First-principles data

Within DFT-r2SCAN, monoclinic PtSSe [P21/m] (remark: doubtful: it includes the strain energy of another functional's geometry) is found to have a formation enthalpy of -0.44 eV atom⁻¹.
Sb substituting for Te in a sheet of B2CTe (11.1% Sb) was studied in DFT-r2SCAN (remark: doubtful), where its electron work function equals 3.01 eV.
trigonal ordered Cd0.5Zn0.5Se [P3m1] was studied in HSE06@PBE, where its calculated energy band gap equals 1.55 eV. In the lab, Cd0.5Zn0.5Se (alloy, F-43m) shows a band gap of 2.1 eV (experimental value quoted from Adachi's 2009 compilation).
A neutral Cs interstitial in CsCl-type CsI [Pm-3m] (32-atom cell) was studied in DFT-HSE06 (remark: doubtful), where its M_tot per cell equals 1 μ_B.